ordered Li3Sb0.5As0.5 (P-6m2), 1/1 SL by PBEsol => bulk modulus B 33 GPa
NbIrZn (P-6m2) by HSE06 => min. optical phonon freq. at Γ (imag. as negative) 45.54 cm⁻¹
HfPdAl2 (P4/mmm), on the lattice of HfPdGa2 by SCAN => DOS within ~0.2 eV of EF 0.390 states/eV per atom, average electron speed at the Fermi level 6.476 10⁵ m/s
Cd3SnSe2Te2 (Fmm2) by PBEsol (remark: without LO-TO splitting) => ω_max(Γ) 144 cm⁻¹
In3Ga2AlAs6 (C222) by PBEsol => bulk modulus B 62 GPa
ZrRuCoP2 (I-4m2) by AM05 (remark: doubtful: it includes the strain energy of another functional's geometry) => formation enthalpy -1.0 eV per atom
La2Ru4ZnSn3 (P-4m2) by r2SCAN => calculated band-gap energy 0.0 eV
Sc2HfN3 (P-3m1) by HSE06 (remark: without LO-TO splitting) => ω_max(Γ) 576 cm⁻¹
HfZrNiS4 (Cm), +2% biaxial strain in the (001) plane, other dimensions held by r2SCAN => min. optical phonon freq. at Γ (imag. as negative) 92.07 cm⁻¹
La2RuAg (P21/m) by PET-OMat-S (machine-learned potential) => average volume per atom 27 Å³ per atom
MgZnHfTiN4 (P2/m) by r2SCAN (remark: doubtful: the cell and its end members may not have kept one structure) => mixing energy relative to Mg2HfTiN4 and Zn2HfTiN4 in the P2/m structure -9.719 meV atom⁻¹
K4HClBr2 (P2/m) by r2SCAN => average volume per atom 32 Å³ per atom
Pd2Tl3 (P-3m1), -0.8% (10-10) biaxial strain by r2SCAN (remark: without LO-TO splitting) => ω_max(Γ) 150 cm⁻¹
HfNiP (P63/mmc) by PET-OMat-S (machine-learned potential) => formation enthalpy -1.1 eV per atom
BiSeO (I4/mmm) by r2SCAN+D4 => average volume per atom 20 Å³ per atom
ordered Sn0.25Ge0.75S2 (P-4) by evGW0@r2SCAN => calculated smallest direct gap 3.906 eV
InAlPSb (Pmm2) by PET-OMat-S (machine-learned potential) (remark: without LO-TO splitting) => ω_max(Γ) 366 cm⁻¹
Ba2SF2 (P-3m1) by r2SCAN => average volume per atom 25 Å³ per atom
Ga2Al2P3Sb (R3m) by PBE0 => calculated band-gap energy 1.2 eV
D022 niobium trialuminide, ε_[100] = -0.5%, uniaxial by MS-B86bl => average volume per atom 16 Å³ per atom
MgAl2O4 (Cmcm) by HSE06 => calculated band-gap energy 7.1 eV
LaRuCoB2 (I-4m2) by r2SCAN => electron-phonon resistivity at 300 K 28 micro-ohm cm
delafossite silver indium oxide (R-3m), ε = +2.4% along [1-100], all other strain components zero by LDA => calculated smallest direct gap 0.987 eV; vs measured: unstrained AgInO2 (3-layer polytype, R-3m): smallest direct gap = 3.0 eV (powder, diffuse reflectance)
zinc aluminum selenide (P-42m), ε_[110] = +0.75%, uniaxial by PBEsol+U => strain-induced change in total energy 0.349 meV atom⁻¹, σ_uniaxial (tensile > 0) 0.634 GPa